InCsS2 (R-3m, No. 166) / PET-MAD-S 1.6 (machine-learned potential) (remark: without LO-TO splitting) / highest Γ-point phonon frequency 279 1/cm
Mo3Co (Pm-3n) / EAM (force field) (remark: without LO-TO splitting) / highest Γ-point phonon frequency 355 1/cm
SnAg2Sb (Fm-3m, No. 225) / DFT-PBEsol (remark: without LO-TO splitting) / highest Γ-point phonon frequency 87 1/cm
Pb5SrTe6 (C2/m, No. 12) / DFT-r2SCAN (remark: without LO-TO splitting) / highest Γ-point phonon frequency 123 1/cm
MgO2 (magnesium peroxide) (Pa-3, No. 205), -3% [001] uniaxial strain / DFT-HSE06 (remark: without LO-TO splitting) / highest Γ-point phonon frequency 989 1/cm
Ga3Pd2 (P-3m1, No. 164) / DFT-PBEsol (remark: without LO-TO splitting) / highest Γ-point phonon frequency 221 1/cm
magnesium metasilicate post-perovskite, -1% [010] uniaxial strain / r²SCAN+D4 (remark: without LO-TO splitting) / highest Γ-point phonon frequency 835 1/cm [measured: unstrained MgSiO3 (R-3): highest zone-centre phonon 802 cm⁻¹ (powder, 293 K, Raman spectroscopy)]
Cu3O (P-31m, No. 162), at a pressure of 12 GPa / SevenNet-l3i5 (machine-learned potential) (remark: doubtful: it relaxed to a cell whose proportions differ from the given one's by over 8%; without LO-TO splitting) / highest Γ-point phonon frequency 441 1/cm
CaMg3 (Pm-3m, No. 221) / HSEsol (remark: without LO-TO splitting) / highest Γ-point phonon frequency 225 1/cm
ε1-copper germanide (Pmmn, No. 59), (001) biaxial strain, ε = -1.5% / DFT-PBEsol (remark: without LO-TO splitting) / highest Γ-point phonon frequency 258 1/cm
ordered Mg0.2Zn0.8Se0.8Te0.2 (Imm2, No. 44) / DFT-PBEsol (remark: without LO-TO splitting) / highest Γ-point phonon frequency 321 1/cm
Ca5B3O9F (Cm, No. 8), at a pressure of 2 GPa / DFT-PBEsol (remark: without LO-TO splitting) / highest Γ-point phonon frequency 1338 1/cm
CuIn2Cl4 (C2/m) / rVV10 (remark: without LO-TO splitting) / highest Γ-point phonon frequency 342 1/cm
Sc2PbHfO6 (R3) / DFT-HSE06 (remark: without LO-TO splitting) / highest Γ-point phonon frequency 674 1/cm
ordered Ge0.125Si0.875 (Cm, No. 8) / DFT-HSE06 (remark: without LO-TO splitting) / highest Γ-point phonon frequency 519 1/cm
L10 IrV / DFT-r2SCAN (remark: without LO-TO splitting) / highest Γ-point phonon frequency 244 1/cm